Simulation summary

| Formula | Space group | experimental value | Theory | Remark | Result |
|---|---|---|---|---|---|
| Bi2MoO6 | P21/c | - | PBE+D3 | D3 may have made this false | lattice constant a 17.286 Å; lattice constant b 22.579 Å; lattice constant c 5.576 Å; cell angle β 90.32 degrees |
| cotunnite-type barium iodide | - | a = 8.922, b = 5.304, c = 10.695 Å (quoted from Brackett et al., on the paper's own axes) | PBE | - | lattice constant a 8.969 Å; lattice constant b 5.430 Å; lattice constant c 10.840 Å |
| cubic GaS₈V₄ | - | a = 9.661 Å (300 K, X-ray powder diffraction) | BLYP | - | lattice constant a 9.961 Å |
| D-type erbium sesquisulfide | - | - | BLYP | - | lattice constant a 10.229 Å; lattice constant b 4.062 Å; lattice constant c 17.922 Å; cell angle β 98.59 degrees |
| CsCl-type cesium auride | - | a = 4.262 Å (diffraction) | MS2 | - | lattice constant a 4.254 Å |
| ErPt2 | Fd-3m | a = 7.575 Å (diffraction) | MS2 | - | lattice constant a 7.540 Å |
| V2GeC | P63/mmc | a = 3.001, c = 12.25 Å (Cr2AlC type) | AM05 | - | lattice constant a 2.960 Å; lattice constant c 12.111 Å |
| transjordanite (dinickel phosphide) | - | a = 5.864 Å (Fe2P type, annealed at 850 C, XRD) | PBE | - | lattice constant a 5.878 Å; lattice constant c 3.375 Å |
| antifluorite dirubidium oxide | - | a = 6.74 Å (fluorite, X-ray diffraction) | revTPSS | - | lattice constant a 6.786 Å |
| cubic BAs | F-43m | a = 4.777 Å | AM05 | - | lattice constant a 4.765 Å |
| CdGe₂Na₂Se₆ | Cc | - | r2SCAN+rVV10 | - | lattice constant a 7.542 Å; lattice constant b 13.220 Å; lattice constant c 12.110 Å; cell angle β 98.49 degrees |
| AgRb₂S₄V | Fddd | a = 5.82, b = 13.359, c = 23.184 Å (diffraction, on the paper's own axes) | HSEsol | - | lattice constant a 5.752 Å; lattice constant b 13.367 Å; lattice constant c 23.030 Å |
| Ca₃LiO₆Os | R3̄c | a = 9.274, c = 10.78 Å (290 K, diffraction) | vdW-DF3-opt2 | - | lattice constant a 9.222 Å; lattice constant c 10.727 Å |
| triclinic copper(II) tungstate | - | a = 4.709, b = 5.845, c = 4.884 Å (triclinic cuproscheelite, powder x-ray diffraction, on the paper's own axes) | HSE06+D3 | - | lattice constant a 4.686 Å; lattice constant b 4.843 Å; lattice constant c 5.819 Å; cell angle α 88.15 degrees; cell angle β 82.70 degrees; cell angle γ 87.39 degrees |
| PbSiO3 | P2/c | a = 11.195, b = 7.037 Å (single crystal, single-crystal X-ray diffraction, on the paper's own axes) | revPBE+D3 | - | lattice constant a 11.222 Å; lattice constant b 7.060 Å; lattice constant c 13.014 Å; cell angle β 119.37 degrees |
| Cu3Au-type HfRh₃ | - | a = 3.911 Å (Cu3Au type) | r2SCANh | - | lattice constant a 3.904 Å |
| orthorhombic silver(I) chromate | - | a = 10.063, b = 7.029, c = 5.54 Å (diffraction, on the paper's own axes) | rev-vdW-DF2 | - | lattice constant a 10.009 Å; lattice constant b 6.933 Å; lattice constant c 5.568 Å |
| CaMn₂O₄ | Pbcm | a = 3.149, b = 9.98, c = 9.66 Å (280 K, diffraction, on the paper's own axes) | PBE+D3 | - | lattice constant a 3.185 Å; lattice constant b 9.918 Å; lattice constant c 9.666 Å |
| diaspore (aluminum oxide hydroxide) | Pnma | a = 9.425 Å (Pbnm b is Pnma a, on the paper's own axes) | PBE+D3 | - | lattice constant a 9.451 Å; lattice constant b 2.854 Å; lattice constant c 4.389 Å |
| C15 Co₂Nb | Fd3̄m | a = 6.76 Å (C15) | LAK | - | lattice constant a 6.968 Å |
| CaV2O6 | C2/m | a = 10.063, b = 3.674, c = 7.04 Å (powder, synchrotron X-ray diffraction, on the paper's own axes) | AM05 | it relaxed far from the starting structure | lattice constant a 10.774 Å; lattice constant b 3.619 Å; lattice constant c 7.171 Å; cell angle β 100.40 degrees |
| olivine-type Cd2GeO4 | Pnma | a = 11.12, b = 6.57, c = 5.19 Å (diffraction, on the paper's own axes) | r2SCAN+D4 | - | lattice constant a 11.128 Å; lattice constant b 6.578 Å; lattice constant c 5.212 Å |
| 1T-palladium ditelluride | - | a = 4.037, c = 5.126 Å (Cd(OH)2 type, 293 K, X-ray powder diffraction) | BLYP | - | lattice constant a 4.180 Å; lattice constant c 5.621 Å |
| hcp Tb | P63/mmc | a = 3.601, c = 5.694 Å (α, hcp) | LDA | - | lattice constant a 3.476 Å; lattice constant c 5.506 Å |